Computed values

crystal; space group; expt.; method; result
BaOsO3; Pm-3m; -; DFT (r2SCAN); "maximum local magnetic moment 0.85 Bohr magnetons; saturation magnetization 0.00 T; magnitude of the spin polarization at the Fermi level 0.00 %; FM stabilisation energy against the most favourable competing order -7 meV per magnetic atom"
CaCu₂O₃ (calcium copper oxide); No. 65; CaCu2O3 (Pmmn): ordered moment = 0.2 μB (for Cu); r2SCAN+U+rVV10; "maximum local magnetic moment 0.59 Bohr magnetons; saturation magnetization 0.00 T; FM stabilisation energy against the most favourable competing order -168 meV per magnetic atom"